First-principles data

AuCuSn2 (P1, No. 1), neutral tin antisite on the copper site (site 1 of 3), supercell size: 24 atoms | HISS | density of states N(E) averaged over approximately E_F ± 0.4 eV 0.317 states/eV per atom
Al2Ti3W (P4/mmm, No. 123), rhenium incorporated on the tungsten sublattice, 1 out of 4 | PBEsol+DMFT | highest long-lived on-site d-electron moment in the paramagnetic (PM) phase 0.281 μ_B | largest equal-time local magnetic moment of any d shell 1.675 μ_B
Li2MgZnN2 (R3m), neutral Zn vacancy, 24-atom cell | DFT-LDA | computed largest energy gap near the Fermi level 1.931 eV | computed HOMO-LUMO gap 0.000 eV
In2MgSe4 (101) (I-42m, No. 121), 15.5 Å thin film | DFT (PBEsol) | surface formation energy 0.48 J/m²
CuSn4 (101) (P4/nbm, No. 125), 8.6 Å thin film | PET-OMat-S (machine-learned potential) | surface formation energy 0.40 J/m²
NiSiZr (11-20) (P6_3mc, No. 186), 6.0 Å thin film | DFT (PBEsol) (remark: doubtful: the cells may differ in a second way, such as a distortion that only some of them made, so their differences needn't come from the stated change) | surface formation energy 2.34 J/m²
Ir3Se2Te4 (C2/m, No. 12) | DFT (PBEsol) | heat of formation -0.33 eV atom⁻¹
Al3Co (Cmcm, No. 63) | DFT (r2SCAN) | unit cell dimension a 2.896 angstrom | b 9.286 angstrom | cell length c 8.060 angstrom
BPd2 (Pnnm, No. 58), silver incorporated on the palladium sublattice, 1 out of 16 | DFT (r2SCAN) | density of states N(E) averaged over approximately E_F ± 0.4 eV 0.252 states/eV per atom
A15 Mo3Pt (Pm-3n, No. 223), nickel incorporated on the platinum sublattice, 1 out of 8 | DFT (r2SCAN) | unit cell dimension a 4.970 angstrom | average bond length at the dopant site (12 nearest neighbors) 2.722 angstrom | ΔV_atom/V_atom -0.877 %
chalcopyrite-type CuN2P | r2SCANh | computed largest energy gap near the Fermi level 2.982 eV | computed HOMO-LUMO gap 2.982 eV
perovskite CaO3Pb (100), 5.9 Å thin film | r2SCAN+rVV10 | ionization energy 6.05 eV
Ta2NbP, (010) film, about 14 Å thick (on the ordered crystal's own axes), with V for the outermost Nb | hybrid DFT (HSE06) | density of states N(E) averaged over approximately E_F ± 0.2 eV 0.569 states/eV per atom
orthorhombic AgCNS, tellurium incorporated on the sulfur sublattice, 1 out of 8 | optB88-vdW | computed largest energy gap near the Fermi level 2.304 eV | computed HOMO-LUMO gap 2.304 eV [measured: AgCNS (C2/c): band gap = 3.4 eV (powder, nanostructure, diffuse reflectance)]
AgS2Y (001) (P-42_1m, No. 113), 4.1 Å thin film | optB86b-vdW | ionization energy 6.09 eV
Ir4Mg, (110) slab, ~13 Å slab cut parallel to {210} of the cubic parent structure, with Cu occupying the outermost Ir sites | DFT (PBEsol) | vacuum work function 4.98 eV
TiCu3Al2 (P63/mmc), (10-10) surface, 7.1 Å film | PET-OMAD-S (machine-learned potential) | surface formation energy 1.91 J/m²
Ba2Br3I3Pb (P-62m, No. 189) | r2SCAN-L | directionally averaged hole effective mass (harmonic mean) 0.887 m0
InSTi2 (R3m, No. 160), selenium incorporated on the sulfur sublattice, 1 out of 7 | r2SCAN+SOC | density of states N(E) averaged over approximately E_F ± 0.4 eV 0.735 states/eV per atom
Ni3Pt2 (Pm, No. 6) | hybrid DFT (HSE06) | magnetization M 0.77 μ_B/atom
O4PSc (Cmcm, No. 63) | SevenNet-l3i5 (machine-learned potential) | heat of formation -2.86 eV atom⁻¹
AgScYZn (110) (F-43m, No. 216), 4.9 Å thin film | DFT (r2SCAN) | vacuum work function 3.38 eV
Nb5PtRu6 (C2/m, No. 12), tantalum incorporated on the niobium sublattice (site 3 of 3), 1 out of 10 | PET-OMat-S (machine-learned potential) | substitutional energy -0.38 eV
Pb4Se2SnTe3 (010) (Cm, No. 8), 4.4 Å thin film | PET-OMAD-S (machine-learned potential) | surface formation energy 0.24 J/m²